| Formula | Symmetry | System | Functional | Volume per atom [A^3/atom] | observed |
|---|---|---|---|---|---|
| hexagonal cadmium sulfide | - | - | PBEsol | 24.8 | volume 25.12 Å³/atom (diffraction) |
| ordered Sn0.25Si0.75 | Fmm2, orthorhombic | +1% isotropic strain within the (001) plane | r2SCAN | 25.0 | - |